{"compound": "AuIrCa", "space_group": "Imma", "method": "DFT (PBEsol)", "density of electronic states g(E) within roughly 0.2 eV on either side of the Fermi level [states/eV per atom]": 0.766}
{"compound": "PdCoSi2", "space_group": "Pmc21", "method": "DFT (PBEsol)", "density of electronic states g(E) within roughly 0.2 eV on either side of the Fermi level [states/eV per atom]": 0.282}
{"compound": "HfTa3V4", "space_group": "P4/mmm", "method": "DFT (PBEsol)", "density of electronic states g(E) within roughly 0.2 eV on either side of the Fermi level [states/eV per atom]": 1.798}
{"compound": "Pd2AuTe6", "space_group": "P-31m", "system": "-2.4% biaxial strain in the (0001) plane", "method": "r²SCAN-L", "remark": "doubtful", "density of electronic states g(E) within roughly 0.2 eV on either side of the Fermi level [states/eV per atom]": 0.532}
{"compound": "MgRuIn", "space_group": "Amm2", "method": "LDA+SOC", "density of electronic states g(E) within roughly 0.2 eV on either side of the Fermi level [states/eV per atom]": 0.449}
{"compound": "ZrNbB2", "space_group": "Amm2", "method": "OFR2", "density of electronic states g(E) within roughly 0.2 eV on either side of the Fermi level [states/eV per atom]": 0.363, "average electron speed at the Fermi level [10⁵ m/s]": 4.916}
{"compound": "Fe2AlB2", "space_group": "Cmmm", "lab value": "ordered moment 1 μB (orthorhombic AlFe2B2 type, powder, for Fe, magnetometry)", "method": "MS-PBEl", "density of electronic states g(E) within roughly 0.2 eV on either side of the Fermi level [states/eV per atom]": 0.205, "spin polarisation near the Fermi level [%]": 22.61, "highest spin magnetic moment among all atomic sites [Bohr magnetons]": 1.501}
{"compound": "Hf2NbMo3", "space_group": "R-3m", "method": "DFT-LDA", "density of electronic states g(E) within roughly 0.2 eV on either side of the Fermi level [states/eV per atom]": 0.595}
{"compound": "Al5Cu3Ru", "space_group": "I-4m2", "system": "uniaxial strain ε = -1.2% along [100]", "method": "DFT (PBEsol)", "density of electronic states g(E) within roughly 0.2 eV on either side of the Fermi level [states/eV per atom]": 0.465, "E_strain [meV atom⁻¹]": 0.814, "uniaxial tensile stress (negative in compression) [GPa]": -1.190}
{"compound": "Ti4Si2CN", "space_group": "P-3m1", "method": "optB88-vdW", "density of electronic states g(E) within roughly 0.2 eV on either side of the Fermi level [states/eV per atom]": 0.432}
{"compound": "hexagonal Cr2N", "system": "-2.4% [0001] uniaxial strain, lateral dimensions fixed", "method": "revTPSS", "density of electronic states g(E) within roughly 0.2 eV on either side of the Fermi level [states/eV per atom]": 0.989}
{"compound": "Zn2Mg", "space_group": "C2/c", "system": "+1.5% (001) biaxial strain", "method": "r2SCAN meta-GGA", "density of electronic states g(E) within roughly 0.2 eV on either side of the Fermi level [states/eV per atom]": 0.251}
{"compound": "Hf6NO", "space_group": "R-3", "system": "at 3 GPa", "method": "DFT (PBEsol)", "density of electronic states g(E) within roughly 0.2 eV on either side of the Fermi level [states/eV per atom]": 0.503}
{"compound": "TiBa2STe2Se", "space_group": "Immm", "method": "r2SCAN meta-GGA", "density of electronic states g(E) within roughly 0.2 eV on either side of the Fermi level [states/eV per atom]": 0.130}
{"compound": "V3Ta3Ti2", "space_group": "Immm", "method": "SG4", "density of electronic states g(E) within roughly 0.2 eV on either side of the Fermi level [states/eV per atom]": 1.580}
{"compound": "LaBaO", "space_group": "P4/nmm", "method": "DFT (PBEsol)", "remark": "doubtful: it relaxed to a cell whose proportions differ from the given one's by over 8%", "density of electronic states g(E) within roughly 0.2 eV on either side of the Fermi level [states/eV per atom]": 1.509}
{"compound": "Ti3Cr2", "space_group": "R-3m", "system": "on the lattice of Ti3Mo2", "method": "SOGGA11", "density of electronic states g(E) within roughly 0.2 eV on either side of the Fermi level [states/eV per atom]": 1.041}
{"compound": "CaRhF6", "space_group": "R-3", "method": "DFT (PBEsol)", "density of electronic states g(E) within roughly 0.2 eV on either side of the Fermi level [states/eV per atom]": 0.915, "spin polarisation near the Fermi level [%]": -98.63, "highest spin magnetic moment among all atomic sites [Bohr magnetons]": 0.530}
{"compound": "NiPtHf2", "space_group": "P21/m", "method": "mBEEF", "density of electronic states g(E) within roughly 0.2 eV on either side of the Fermi level [states/eV per atom]": 0.536}
{"compound": "SnAuPt7", "space_group": "Imm2", "method": "DFT (PBEsol)", "density of electronic states g(E) within roughly 0.2 eV on either side of the Fermi level [states/eV per atom]": 0.911}
{"compound": "GaCuTe2", "space_group": "Pm", "method": "rMS-RPBEl", "density of electronic states g(E) within roughly 0.2 eV on either side of the Fermi level [states/eV per atom]": 0.038}
{"compound": "Sc4RhCu3", "space_group": "P4/mmm", "method": "r2SCAN meta-GGA", "density of electronic states g(E) within roughly 0.2 eV on either side of the Fermi level [states/eV per atom]": 0.676, "Voigt–Reuss–Hill shear modulus [GPa]": 39.62, "Hill Young's modulus E_H [GPa]": 105.7, "c11 [GPa]": 142.9, "c12 [GPa]": 94.60, "c13 [GPa]": 82.99}
{"compound": "Al6CrTi", "space_group": "P4/mmm", "method": "r2SCAN meta-GGA", "density of electronic states g(E) within roughly 0.2 eV on either side of the Fermi level [states/eV per atom]": 0.353, "spin polarisation near the Fermi level [%]": -26.61, "highest spin magnetic moment among all atomic sites [Bohr magnetons]": 2.802}
{"compound": "IrNi3Co4", "space_group": "P2/m", "method": "DFT (PBEsol)", "density of electronic states g(E) within roughly 0.2 eV on either side of the Fermi level [states/eV per atom]": 1.190, "spin polarisation near the Fermi level [%]": -54.82, "highest spin magnetic moment among all atomic sites [Bohr magnetons]": 1.764}
{"compound": "InIr2Nb2", "space_group": "P4/mbm", "method": "DFT (PBEsol)", "density of electronic states g(E) within roughly 0.2 eV on either side of the Fermi level [states/eV per atom]": 0.562}
{"compound": "InRh2Mn", "space_group": "P4/mmm", "system": "+1% (001) biaxial strain", "method": "rMS-RPBEl", "density of electronic states g(E) within roughly 0.2 eV on either side of the Fermi level [states/eV per atom]": 0.587, "average electron speed at the Fermi level [10⁵ m/s]": 3.120, "spin polarisation near the Fermi level [%]": 58.68, "highest spin magnetic moment among all atomic sites [Bohr magnetons]": 3.932}
{"compound": "TiTaCu5Pt", "space_group": "Pmm2", "method": "DFT (PBEsol)", "density of electronic states g(E) within roughly 0.2 eV on either side of the Fermi level [states/eV per atom]": 0.701, "Voigt–Reuss–Hill shear modulus [GPa]": 50.68, "Hill Young's modulus E_H [GPa]": 138.8, "isotropic Poisson ratio (VRH)": 0.369, "polycrystalline longitudinal sound velocity [km s⁻¹]": 4.611, "aggregate shear-wave velocity V_S [km s⁻¹]": 2.099}
{"compound": "Nb3In", "space_group": "Pm-3n", "system": "+2% biaxial strain in the (001) plane, other dimensions held", "method": "DFT (PBEsol)", "density of electronic states g(E) within roughly 0.2 eV on either side of the Fermi level [states/eV per atom]": 1.609, "E_strain [meV atom⁻¹]": 15.03, "avg. in-plane stress (+ = tension) [GPa]": 6.693}
{"compound": "Ca2N2Br", "space_group": "C2/c", "method": "BLYP", "density of electronic states g(E) within roughly 0.2 eV on either side of the Fermi level [states/eV per atom]": 0.399}
{"compound": "AlCuIr", "space_group": "Imma", "method": "DFT (PBEsol)", "density of electronic states g(E) within roughly 0.2 eV on either side of the Fermi level [states/eV per atom]": 0.539}
{"compound": "CoTaScSi2", "space_group": "C2/m", "system": "at 2 GPa", "method": "DFT (PBEsol)", "density of electronic states g(E) within roughly 0.2 eV on either side of the Fermi level [states/eV per atom]": 0.674}
{"compound": "InAgAu4", "space_group": "Cmmm", "method": "LDA (VWN)", "density of electronic states g(E) within roughly 0.2 eV on either side of the Fermi level [states/eV per atom]": 0.306}